Computed values

Within r²SCAN+D4, N substituting for P (site 1 of 4) in Ga5AlP6 (Pmm2) (1 in 12) is found to have a calculated widest gap near the Fermi level of 0.998 eV and a calculated gap between filled and empty levels of 0.998 eV.

Measurements on Nb2O5 (phase not stated) find a band gap of 3.4 eV (n-type). A substitutional rhenium impurity at the niobium site (Re_Nb) in B-niobium pentoxide (C2/c, No. 15) (1 in every 8 substituted) was studied in HSE06 hybrid DFT, where its calculated widest gap near the Fermi level equals 1.686 eV, its calculated gap between filled and empty levels equals 1.566 eV, its net spin moment of the cell equals 2 μB and its largest spin moment on one atom equals 1.563 μB.

Within evGW0@r²SCAN, hexagonal MgPbSSe (P-6m2, No. 187) is found to have a calculated widest gap near the Fermi level of 1.138 eV and a calculated gap between filled and empty levels of 1.138 eV.

A substitutional copper impurity at the mercury site (Cu_Hg) in triclinic Cd2HgS3 (P1, No. 1) (1 in every 6 substituted) was studied in r2SCAN meta-GGA, where its calculated widest gap near the Fermi level equals 0.715 eV and its calculated gap between filled and empty levels equals 0.000 eV.

Mn substituting for Cu (site 1 of 2) in Cu3PS4 (Pmn21) (1 in 12) was studied in r2SCAN meta-GGA, where its calculated widest gap near the Fermi level equals 0.660 eV and its calculated gap between filled and empty levels equals 0.243 eV.

Within HSE06 hybrid DFT, a substitutional lithium impurity at the magnesium site (Li_Mg) (site 1 of 3) in monoclinic Mg3ZnO4 (Cm, No. 8) (1 in every 12 substituted) is found to have a calculated widest gap near the Fermi level of 3.790 eV, a calculated gap between filled and empty levels of 0.220 eV, a net spin moment of the cell of 1 μB and a largest spin moment on one atom of 0.267 μB.

Within HSE06 hybrid DFT, Hf substituting for Zr in SrZrTeO6 (P312) (1 in 6) is found to have a calculated widest gap near the Fermi level of 4.529 eV and a calculated gap between filled and empty levels of 4.529 eV.

Within DFT (PBEsol), a neutral sulfur monovacancy (V_S) (site 1 of 4) in trigonal Cd5ZnS4Se2 (P3m1, No. 156) (36 atoms per supercell) is found to have a calculated widest gap near the Fermi level of 0.768 eV and a calculated gap between filled and empty levels of 0.768 eV.

monoclinic In3Ga2Al3As8 (Cm, No. 8) was studied in RS-DDH, where its calculated widest gap near the Fermi level equals 1.111 eV and its calculated gap between filled and empty levels equals 1.111 eV.

monoclinic CaInO2Cl (C2/m, No. 12) was studied in HISS, where its calculated widest gap near the Fermi level equals 5.294 eV and its calculated gap between filled and empty levels equals 5.294 eV.

When undoped ZrS2 (phase not stated) is measured, the band gap is 1.7 eV (bulk). Within SCAN0, a substitutional selenium impurity at the sulfur site (Se_S) (site 2 of 3) in monoclinic ZrS2 (zirconium disulfide) (C2/m, No. 12) (4.17% Se doping) is found to have a calculated widest gap near the Fermi level of 2.741 eV and a calculated gap between filled and empty levels of 2.741 eV.

MgCrF6 (R-3) was studied in SCAN+rVV10 (remark: doubtful), where its calculated widest gap near the Fermi level equals 1.367 eV.

cubic K3OBr (Pm-3m, No. 221) was studied in HSE06 hybrid DFT, where its calculated widest gap near the Fermi level equals 2.120 eV and its calculated gap between filled and empty levels equals 2.120 eV.

When InGaZnO4 (R-3m) is measured, the band gap is 3.27 eV (powder, optical gap). Within r²SCAN+D3(BJ)-ATM, orthorhombic InGaZnO4 (IGZO) (Cmcm, No. 63) is found to have a calculated widest gap near the Fermi level of 1.621 eV and a calculated gap between filled and empty levels of 1.621 eV.

A substitutional indium impurity at the boron site (In_B) (next to 1 As and 3 P) in monoclinic Al3B3P4As2 (Cm, No. 8) (1 in every 6 substituted) was studied in SCAN0, where its calculated widest gap near the Fermi level equals 1.928 eV and its calculated gap between filled and empty levels equals 1.928 eV.

A neutral zirconium monovacancy (V_Zr) in tetragonal Ra2ZrO4 (I4/mmm, No. 139) (35 atoms per supercell) was studied in HSE06 hybrid DFT, where its calculated widest gap near the Fermi level equals 3.163 eV, its calculated gap between filled and empty levels equals 0.000 eV, its net spin moment of the cell equals 4 μB and its largest spin moment on one atom equals 0.719 μB.